CaTiSiO5 (C2/c): theory against experiment

Volume: calculated: PBEsol, at 300 K with vibrations, on the crystal relaxed again in that 11.56 Å³/atom; r2SCANh 11.43 Å³/atom; revTPSS 11.62 Å³/atom; PBE+D3 11.55 Å³/atom; HSE06 11.51 Å³/atom; HSEsol 11.24 Å³/atom; vdW-DF-cx 11.47 Å³/atom; PBEsol 11.45 Å³/atom; PBE 11.85 Å³/atom; RPBE 12.23 Å³/atom; r2SCAN 11.51 Å³/atom; LDA 11.08 Å³/atom; PBE0 11.5 Å³/atom; BEEF-vdW 11.9 Å³/atom | experiment: 11.49 Å³/atom (diffraction); 11.49 Å³/atom (diffraction); 11.45 Å³/atom (diffraction)
Density: calculated: HSE06+D3 3.63 g/cm³; r2SCAN 3.54 g/cm³; PBE0 3.54 g/cm³; HSE06 3.54 g/cm³; r2SCAN+U 3.53 g/cm³; PBE 3.43 g/cm³; PBEsol 3.528 g/cm³; r2SCAN+rVV10 3.57 g/cm³ | experiment: 3.5 g/cm³ (titanite)
Bulk modulus: calculated: HSEsol, Reuss's bound, as under hydrostatic pressure 136 GPa; PBE0, Reuss's bound, as under hydrostatic pressure 131 GPa; vdW-DF-cx 129 GPa; PBE0 136 GPa; r2SCAN0, Reuss's bound, as under hydrostatic pressure 140 GPa; r2SCAN, Reuss's bound at 300 K 127 GPa; r2SCAN 136 GPa; BEEF-vdW, Reuss's bound, as under hydrostatic pressure 116 GPa; B3LYP, Reuss's bound, as under hydrostatic pressure 124 GPa; HSE06+D3, Reuss's bound, as under hydrostatic pressure 138 GPa; HSE06 136 GPa; LDA 138 GPa; PBE 121 GPa; BLYP 116 GPa | experiment: 131.4 GPa (titanite A2/a, isothermal, high-pressure A2/a phase, fit to data above 3.6 GPa, K' fixed at 4, high-pressure X-ray diffraction)